Calculated properties

1. orthorhombic Ba-Bi compound Ba3Bi4 (#43): r2SCAN+rVV10 shear elastic modulus 12.2 GPa, modulus of elasticity in tension 31.8 GPa, ν 0.31, mass density 7.13 g/cc, bulk modulus (K) 27.5 GPa, universal elastic anisotropy index 1.0
2. SrPtAl3 (I4mm): r²SCAN shear elastic modulus 41.1 GPa, modulus of elasticity in tension 105 GPa, ν 0.28, mass density 5.82 g/cc, bulk modulus (K) 80.2 GPa, universal elastic anisotropy index 0.26
3. triclinic MnVP4O14 (#1): r2SCAN+U shear elastic modulus 39.9 GPa, modulus of elasticity in tension 97.7 GPa, ν 0.23, mass density 2.97 g/cc, bulk modulus (K) 51.3 GPa, universal elastic anisotropy index 1.7
4. orthorhombic K2CdAu4S4 (potassium cadmium gold sulfide) (#72): r²SCAN shear elastic modulus 8.7 GPa, modulus of elasticity in tension 23.8 GPa, ν 0.37, mass density 6.68 g/cc, bulk modulus (K) 31.2 GPa, universal elastic anisotropy index 0.45
5. rhombohedral Rh3Bi2S2 (rhodium bismuth sulfide) (#166): r²SCAN shear elastic modulus 38.5 GPa, modulus of elasticity in tension 103 GPa, ν 0.34, mass density 9.72 g/cc, bulk modulus (K) 103 GPa, universal elastic anisotropy index 0.85
6. orthorhombic calcium zirconate (CaZrO3) (#63): r²SCAN shear elastic modulus 71.3 GPa, modulus of elasticity in tension 184 GPa, ν 0.29, mass density 4.71 g/cc, bulk modulus (K) 146 GPa, universal elastic anisotropy index 1.0 [experiment: CaZrO3 (Pnma): Young's modulus = 180 GPa (ceramic), bulk modulus = 154 GPa (high-pressure diffraction); CaZrO3 (perovskite type, Pnma): density = 4.621 g/cm³ (X-ray cell volume)]
7. orthorhombic Ca2AgO6As (#36): r²SCAN shear elastic modulus 21.2 GPa, modulus of elasticity in tension 56.0 GPa, ν 0.32, mass density 4.11 g/cc, bulk modulus (K) 38.7 GPa, universal elastic anisotropy index 7.1
8. monoclinic palladium sulfite (PdSO3) (#11): r2SCAN+rVV10 shear elastic modulus 23.9 GPa, modulus of elasticity in tension 61.7 GPa, ν 0.29, mass density 4.44 g/cc, bulk modulus (K) 29.9 GPa, universal elastic anisotropy index 19
9. Sc6NiSb2 (P-62m): r²SCAN shear elastic modulus 46.8 GPa, modulus of elasticity in tension 117 GPa, ν 0.25, mass density 4.80 g/cc, bulk modulus (K) 78.3 GPa, universal elastic anisotropy index 0.20
10. monoclinic Y-Cu-Ga compound Y8CuGa2 (#12): r²SCAN shear elastic modulus 24.0 GPa, modulus of elasticity in tension 62.3 GPa, ν 0.30, mass density 5.11 g/cc, bulk modulus (K) 50.6 GPa, universal elastic anisotropy index 1.0
11. monoclinic GaSc6P2Se3 (#12): r²SCAN shear elastic modulus 55.4 GPa, modulus of elasticity in tension 137 GPa, ν 0.24, mass density 4.41 g/cc, bulk modulus (K) 87.2 GPa, universal elastic anisotropy index 0.55
12. tetragonal La-Cu-Ag compound La4CuAg (#123): r²SCAN shear elastic modulus 20.0 GPa, modulus of elasticity in tension 51.2 GPa, ν 0.28, mass density 6.65 g/cc, bulk modulus (K) 39.1 GPa, universal elastic anisotropy index 0.16
13. monoclinic LiBa2GaS4 (lithium barium gallium sulfide) (#11): r2SCAN+rVV10 shear elastic modulus 23.7 GPa, modulus of elasticity in tension 60.9 GPa, ν 0.29, mass density 4.03 g/cc, bulk modulus (K) 46.9 GPa, universal elastic anisotropy index 1.2
14. ScPt2Si2 (P4/nmm): r²SCAN shear elastic modulus 49.4 GPa, modulus of elasticity in tension 135 GPa, ν 0.37, mass density 10.1 g/cc, bulk modulus (K) 172 GPa, universal elastic anisotropy index 0.67
15. orthorhombic dinickel germanide (Ni2Ge) (#62): r²SCAN shear elastic modulus 48.1 GPa, modulus of elasticity in tension 133 GPa, ν 0.38, mass density 9.10 g/cc, bulk modulus (K) 180 GPa, universal elastic anisotropy index 0.30
16. tetragonal V-Mn-Ru compound V2MnRu5 (#139): r²SCAN shear elastic modulus 84.1 GPa, modulus of elasticity in tension 227 GPa, ν 0.35, mass density 10.2 g/cc, bulk modulus (K) 249 GPa, universal elastic anisotropy index 3.6